PBEsol gives Na3AlP2 [Ibam] (remark: without LO-TO splitting) a top optical phonon of 405 cm-1.

r2SCAN gives Ru2CuAl3 [Cmmm] (remark: without LO-TO splitting) a top optical phonon of 393 cm-1.

HSE06 gives ordered In0.5Al0.5P0.75Sb0.25 [R3m] (+1% equibiaxial strain in (11-20)) a lowest optical phonon at the zone centre (negative if imaginary) of 46.80 cm⁻¹.

r2SCAN gives Ga4N2PAs [Pm] a mean distance from the Ga site to its first shell of neighbours of 2.111 Å.

PET-OMAD-S (machine-learned potential) predicts that Hf2Pt2AlSb [I-42d] has an elastic constant C44 of 74.84 GPa, a Poisson's ratio (Hill average) of 0.298, a longitudinal speed of sound in a polycrystal of 4.378 km/s, a transverse speed of sound in a polycrystal of 2.349 km/s and an elastic Debye temperature of 287.0 K.

HSE06 gives CrCdInF6 [P312] a theoretical band gap of 4.28 eV.

LDA gives MgCu2SiSSe3 [Cm] a volume of 20.2 Å³/atom.

SevenNet-0 (machine-learned potential) gives Zr2V2W3 [R-3m] (remark: without LO-TO splitting) a top optical phonon of 245 cm-1.

PET-OMAD-S (machine-learned potential) gives CuAuCdGeTe4 [I-4] a bulk modulus of 51 GPa.

HSE06 gives ZrAgCu4 [F-43m] a density of states within about 0.2 eV of the Fermi level of 0.415 states/eV per atom.

PET-OMat-S+D3(BJ) (machine-learned potential) gives CsKTe [F-43m] a volume of 51.7 Å³/atom.

r2SCAN+SOC gives Pd5In [P4/mmm] (constrained to the Au5In lattice) a density of states within about 0.2 eV of the Fermi level of 1.083 states/eV per atom.

rev-vdW-DF2 predicts that CdSnSeTe [R-3m] has an energy of formation of -0.39 eV/atom.

PBEsol gives Sn3Si6C [Imm2] (+3% equibiaxial strain in (001), other strain components zero) (remark: without LO-TO splitting) a top optical phonon of 442 cm-1.

PET-OMat-S (machine-learned potential) gives HfCuAg [I4mm] an elastic constant C44 of 55.52 GPa and a Poisson's ratio (Hill average) of 0.395.

PBEsol gives AuGeSb [P2_13] (constrained to the AuSnSb lattice) a theoretical band gap of 0.00 eV.

SCAN gives TlBiS2 [R-3m] a volume of 27.0 Å³/atom. As measured, TlBiS2 (R-3m) has a volume of 26.59 Å³/atom (295 K, diffraction).

mBEEF predicts that ZrAuCu4 [F-43m] (+1.6% equibiaxial strain in (111)) has a density of states within about 0.2 eV of the Fermi level of 0.520 states/eV per atom, an energy relative to the unstrained cell of 4.251 meV/atom and a mean in-plane stress, positive in tension of 3.854 GPa.

r2SCAN predicts that ordered Cd0.8Zn0.2Te [I-4m2] has an energy of formation of -0.56 eV/atom.

SG4 gives Rb3AuBr2 [Immm] (remark: doubtful) a mean electron mass of 0.64 m_e.

PBEsol predicts that Na2YBiTe4 [P2/m] (remark: doubtful) has a mean electron mass of 0.19 m_e.

PBEsol gives Li2YSbTe4 [P2/m] (remark: doubtful) a mean electron mass of 0.25 m_e.

TPSS gives ordered In1.5Ga1.5AsBi2 [Pmm2] (remark: doubtful: it includes the strain energy of another functional's geometry) an energy of formation of 0.02 eV/atom.

MS2 predicts that Al3BN2P2 [P-4m2] (under 12 GPa) has a volume of 12.0 Å³/atom.